zinc-blende BP (F-43m): calculated and measured properties

Young's modulus. Calculations give 394 GPa with DFT-HSE06, 374.3 GPa with PBE+D3, 396 GPa with r2SCANh, 371.1 GPa with DFT-PBEsol, 357 GPa with revPBE, 388 GPa with DFT-r2SCAN, 337.1 GPa with PET-OMat-S (machine-learned potential), 390 GPa with r2SCAN+U+rVV10, 371.4 GPa with WC, 395 GPa with PBE0, 184.9 GPa with SevenNet-0 (machine-learned potential), 355 GPa with RPBE, 364.6 GPa with DFT-PBE and 383 GPa with DFT (LDA). Experiment gives 324 GPa and 362 GPa (polycrystal, nanoindentation).

Poisson's ratio. Calculations give 0.136 with DFT (LDA), 0.101 with LAK, 0.135 with DFT-PBEsol, 0.123 with DFT-HSE06, 0.119 with BEEF-vdW, 0.117 with DFT-r2SCAN, 0.119 with RPBE, 0.124 with DFT-PBE, 0.128 with revTPSS, 0.123 with PBE0, 0.333 with SevenNet-0 (machine-learned potential), 0.125 with PBE+D3, 0.121 with revPBE and 0.131 with AM05. In the lab it is 0.19 and 0.15 (polycrystal, derived from nanoindentation modulus and X-ray bulk modulus).

Bulk modulus. Calculations give 174.5 GPa with DFT (LDA), 175 GPa with PBE0, 169.2 GPa with DFT-PBEsol, 174 GPa with DFT-HSE06, 147 GPa with PET-OMat, Reuss's bound at 300 K, on a structure that the potential relaxed and DFT didn't, 169.9 GPa with WC, 182 GPa with HSE06+D3, 165.8 GPa with PET-OMAD-S+D3(BJ) (machine-learned potential), 160.5 GPa with PET-OMat-S+D3(BJ) (machine-learned potential), 175 GPa with SCAN, 166.3 GPa with PBE+D3, 161.8 GPa with DFT-PBE, 169 GPa with DFT-r2SCAN and 165 GPa with revTPSS. Experiment gives 172 GPa, 173 GPa (zinc blende, elastic measurements) and 165 GPa (cubic).